Computed values

## Ga7N3Sb2As2 [P1, no. 1]
r2SCAN results
volume per atom: 18 Å^3/atom

## C5FeS5 [C2/c, no. 15]
MGGAC results
effective mass of electrons: 4.54 m_0

## cinnabar (HgS) [P3_221, no. 154], strained +4.5% in shear between [1-100] and [11-20]
PET-MAD-S 1.6+D3(BJ) (machine-learned potential) results
E_strain: 2.199 meV per atom
σ_shear: 0.668 GPa

## Bi2S2Se [Pnnm, no. 58]
TASK results
calculated energy band gap: 1.5 eV

## HfRh5 [Cmmm]
MACE-MPA-0 (machine-learned potential) results
remark: without LO-TO splitting
ω_max(Γ): 187 cm⁻¹

## Hf2Ir2Co2InSn [P-4m2, no. 115]
r2SCAN results
net magnetization: 0.4 Bohr magnetons per atom

## cubic BaZrO3 [Pm-3m, no. 221], -1% equibiaxial strain in (110)
rigid-ion Morse (force field) results
E_strain: 3.248 meV per atom
half-trace of the in-plane stress tensor (compression negative): -3.584 GPa

## TiVCr2N4 [Pmmm]
r2SCAN results
density of states within about 0.2 eV of the Fermi energy: 0.545 states/eV per atom
spin polarisation near the Fermi level: 54.41 %
max. atomic spin moment ms: 2.793 μ_B

## 4H-Ge [P63/mmc], +4.5% shear strain between [0001] and [11-20]
MACE-MPA-0 (machine-learned potential) results
remark: without LO-TO splitting
ω_max(Γ): 275 cm⁻¹
observed: unstrained Ge (diamond cubic, Fd-3m): highest zone-centre phonon 300.5 cm⁻¹ (300 K, micro-Raman spectroscopy)

## Ti2CuAl2 [I4mm, no. 107]
r2SCAN results
volume per atom: 15 Å^3/atom

## CuCo5 [Cmmm, no. 65], +2.25% equibiaxial strain in (100)
r2SCAN results
longest Co bond length in the first coordination shell: 2.550 Å
(100) out-of-plane strain: -2.688 %

## Pb2NbTaO6 [P4/mmm, no. 123], at p = 4 GPa
r²SCAN-L results
density of states within about 0.2 eV of the Fermi energy: 0.423 states/eV per atom

## BaGe3O4 [P-62c, no. 190]
PBEsol results
bulk modulus: 44 GPa

## Al2PAs [P4/mmm]
r2SCAN results
density of states within about 0.2 eV of the Fermi energy: 0.309 states/eV per atom
average vF: 5.667 10⁵ m/s

## Nb2RuIrO8 [Imm2], +1.5% biaxial strain in the (001) plane, other dimensions held
TM results
net magnetization: 0.1 Bohr magnetons per atom

## IrSn2 [I4/mcm, no. 140]
MACE-MPA-0 (machine-learned potential) results
formation energy per atom: -0.2 eV/atom